Computed values

[rVV10] zirconium germanate [I41/a, no. 88]: second-order elastic constant C33 = 286 GPa, second-order elastic constant C44 = 69.8 GPa, second-order elastic constant C66 = 95.8 GPa
[optB88-vdW] GdFeO3 [Pnma]: second-order elastic constant C33 = 262 GPa, second-order elastic constant C44 = 79.6 GPa, second-order elastic constant C66 = 103 GPa
[MS2] Cr2GaC [P63/mmc]: second-order elastic constant C33 = 290 GPa, second-order elastic constant C44 = 103 GPa, second-order elastic constant C66 = 78.7 GPa
[RPBE] spodumene (AlLiSi2O6): second-order elastic constant C33 = 243 GPa, second-order elastic constant C44 = 90.1 GPa, second-order elastic constant C66 = 54.6 GPa
[B3LYP] Ti5Si3 [P63/mcm]: second-order elastic constant C33 = 278 GPa, second-order elastic constant C44 = 96.6 GPa, second-order elastic constant C66 = 83.2 GPa; vs experiment: C33 268 GPa (hexagonal Ti5Si3, 298 K), C44 93 GPa (hexagonal Ti5Si3, 298 K), C66 89.3 GPa (single crystal, rectangular parallelepiped resonance)
[r2SCANh] MAX-phase GaTi2N: second-order elastic constant C33 = 314 GPa, second-order elastic constant C44 = 133 GPa, second-order elastic constant C66 = 130 GPa
[DFT (r2SCAN)] tungsten: second-order elastic constant C33 = 561 GPa, second-order elastic constant C44 = 155 GPa, second-order elastic constant C66 = 155 GPa; vs experiment: C44 160.72 GPa (bcc, single crystal, 300 K)
[PBE+D3] scheelite-type calcium molybdate: second-order elastic constant C33 = 121 GPa, second-order elastic constant C44 = 34.1 GPa, second-order elastic constant C66 = 42.4 GPa; vs experiment: C33 126 GPa (single crystal, 293 K), C44 36.9 GPa (tetragonal 4/m, single crystal), C66 45.1 GPa (tetragonal, single crystal, 298 K)
[vdW-DF-cx] hedenbergite (FeCaSi2O6): second-order elastic constant C33 = 198 GPa, second-order elastic constant C44 = 56.3 GPa, second-order elastic constant C66 = 64.2 GPa
[DFT-PBEsol] rocksalt lead(II) selenide [Fm-3m, no. 225]: second-order elastic constant C33 = 139 GPa, second-order elastic constant C44 = 17.1 GPa, second-order elastic constant C66 = 17.1 GPa; vs experiment: C44 15.9 GPa (300 K)
[RPBE] hexagonal close-packed yttrium: second-order elastic constant C33 = 76.6 GPa, second-order elastic constant C44 = 24.3 GPa, second-order elastic constant C66 = 24.9 GPa; vs experiment: C33 76.9 GPa (hexagonal, single crystal, 298 K, adiabatic), C44 24.31 GPa (hcp, single crystal, 300 K, adiabatic), C66 24.7 GPa (hcp, 300 K)
[vdW-DF-cx] bromargyrite (silver(I) bromide): second-order elastic constant C33 = 77.7 GPa, second-order elastic constant C44 = 5.8 GPa, second-order elastic constant C66 = 5.8 GPa; vs experiment: C44 7.2 GPa (bromyrite, single crystal, 299 K)
[r2SCAN+D4] CuSe3Br [Pmna, no. 53]: second-order elastic constant C33 = 58.1 GPa, second-order elastic constant C44 = 15.8 GPa, second-order elastic constant C66 = 9.3 GPa
[rVV10] B2 TiNi [Pm-3m]: second-order elastic constant C33 = 180 GPa, second-order elastic constant C44 = 49.0 GPa, second-order elastic constant C66 = 49.0 GPa; vs experiment: C44 40 GPa (B2)
[HSE06+D3] Be3Al2Si6O18 beryl: second-order elastic constant C33 = 293 GPa, second-order elastic constant C44 = 65.3 GPa, second-order elastic constant C66 = 90.4 GPa; vs experiment: C33 283.4 GPa (hexagonal, single crystal, 298 K), C44 67.7 GPa (beryl), C66 97.25 GPa (beryl)
[vdW-DF3-opt2] rutile GeO2 [P42/mnm]: second-order elastic constant C33 = 518 GPa, second-order elastic constant C44 = 139 GPa, second-order elastic constant C66 = 241 GPa; vs experiment: C33 599.4 GPa (rutile structure, 298 K), C44 161.5 GPa (rutile structure, 298 K), C66 258.4 GPa (single crystal, ultrasonics)
[revPBE] B2 thallous bromide: second-order elastic constant C33 = 30.1 GPa, second-order elastic constant C44 = 2.3 GPa, second-order elastic constant C66 = 2.3 GPa; vs experiment: C44 7.56 GPa (cubic, single crystal, 293 K)
[r2SCAN+D4] geikielite (MgTiO3) [R-3]: second-order elastic constant C33 = 286 GPa, second-order elastic constant C44 = 87.9 GPa, second-order elastic constant C66 = 101 GPa
[r2SCAN0] rocksalt nickel monoxide: second-order elastic constant C33 = 422 GPa, second-order elastic constant C44 = 104 GPa, second-order elastic constant C66 = 104 GPa; vs experiment: C44 109.5 GPa (single crystal, 300 K, smoothed values from one set of single-crystal measurements)
[r2SCAN+D3] zincblende cadmium(II) sulfide: second-order elastic constant C33 = 74.4 GPa, second-order elastic constant C44 = 25.2 GPa, second-order elastic constant C66 = 25.2 GPa
[DFT (r2SCAN)] hcp Ho [P63/mmc]: second-order elastic constant C33 = 87.7 GPa, second-order elastic constant C44 = 29.3 GPa, second-order elastic constant C66 = 28.8 GPa; vs experiment: C33 79.6 GPa (single crystal), C44 25.92 GPa (α, hcp, single crystal, 300 K, adiabatic)
[r2SCAN+D3] half-Heusler TiCoSb [F-43m]: second-order elastic constant C33 = 301 GPa, second-order elastic constant C44 = 78.6 GPa, second-order elastic constant C66 = 78.6 GPa
[vdW-DF2] hexagonal rhenium diboride: second-order elastic constant C33 = 908 GPa, second-order elastic constant C44 = 220 GPa, second-order elastic constant C66 = 231 GPa; vs experiment: C33 1023 GPa (hexagonal ReB2 type, 295 K, resonant ultrasound spectroscopy), C44 269 GPa (hexagonal ReB2 type, 295 K, resonant ultrasound spectroscopy), C66 241 GPa (hexagonal ReB2 type, 295 K, resonant ultrasound spectroscopy)
[vdW-DF-cx] jacobsite (Mn ferrite): second-order elastic constant C33 = 203 GPa, second-order elastic constant C44 = 63.4 GPa, second-order elastic constant C66 = 63.4 GPa
[rev-vdW-DF2] reedmergnerite (NaSi3BO8): second-order elastic constant C33 = 115 GPa, second-order elastic constant C44 = 56.1 GPa, second-order elastic constant C66 = 37.0 GPa
[PBE0] FeOCl [Pmmn]: second-order elastic constant C33 = 2.8 GPa, second-order elastic constant C44 = 0.6 GPa, second-order elastic constant C66 = 54.6 GPa
[DFT (r2SCAN)] wurtzite cadmium selenide [P63mc, no. 186]: second-order elastic constant C33 = 81.3 GPa, second-order elastic constant C44 = 12.9 GPa, second-order elastic constant C66 = 14.3 GPa; vs experiment: C33 83.66 GPa (hexagonal, class 6mm), C44 13.2 GPa (at room temperature, on a single crystal), C66 14 GPa (hexagonal, class 6mm)
[B3LYP] chalcopyrite AGS: second-order elastic constant C33 = 72.8 GPa, second-order elastic constant C44 = 30.7 GPa, second-order elastic constant C66 = 32.3 GPa; vs experiment: C33 75.8 GPa (tetragonal, single crystal, 298 K), C44 24.1 GPa (tetragonal, single crystal, 298 K), C66 30.8 GPa (chalcopyrite, Brillouin scattering)
[rev-vdW-DF2] barium sulfate [Pnma, no. 62]: second-order elastic constant C33 = 110 GPa, second-order elastic constant C44 = 6.7 GPa, second-order elastic constant C66 = 25.3 GPa
[BLYP] A15 V3Ge [Pm-3n, no. 223]: second-order elastic constant C33 = 206 GPa, second-order elastic constant C44 = 31.9 GPa, second-order elastic constant C66 = 31.9 GPa; vs experiment: C44 69.8 GPa (at room temperature, by ultrasonic pulses, on a single crystal)
[hybrid DFT (HSE06)] hcp Ru [P63/mmc]: second-order elastic constant C33 = 754 GPa, second-order elastic constant C44 = 222 GPa, second-order elastic constant C66 = 230 GPa; vs experiment: C33 624 GPa (hexagonal, single crystal, 298 K), C44 181 GPa, C66 187.5 GPa (hcp, 300 K)
[r2SCANh] tetragonal zircon bismuth orthovanadate: second-order elastic constant C33 = 298 GPa, second-order elastic constant C44 = 39.4 GPa, second-order elastic constant C66 = 9.8 GPa